DFT results

Crystal  Space group  Case  Theory  V/N [Å³/atom]  expt.
BiCd2Cl  R3m  -  PBE+D3(BJ)  34.2  -
ordered Mg0.5Cd0.5S  R3m  +2% biaxial strain in the (0001) plane  PET-OMat-S (machine-learned potential)  25.2  -
Cd4S2SeTe  Cm  -1% biaxial strain in the (001) plane  DFT-r2SCAN  28.3  -
cubic PbZrO3  Pm-3m  -  DFT-PBEsol  14.2  PbZrO3 (Pbam): volume = 14.25 Å³/atom (300 K, diffraction)
AlCTi2  R-3m  at 2 GPa  PET-OMat-S (machine-learned potential)  13.9  -
BIn2N6Sc3  P3m1  -  DFT-PBEsol  10.7  -
GaO4ScZn  R3m  -  MACE-MPA-0 (machine-learned potential)  11.7  -
Mn3Fe5  Im-3m  -  DFT-PBEsol  10.7  -
CO2Si2  I-4m2  -  DFT (LDA)  10.3  -
AlSc4N5  R-3m  -  DFT-PBEsol  10.6  -
delafossite AgInO2  R-3m  -  WC  14.6  volume = 14.63 Å³/atom (diffraction)
K3NbO8  I-42m  -  DFT-PBEsol  14.8  -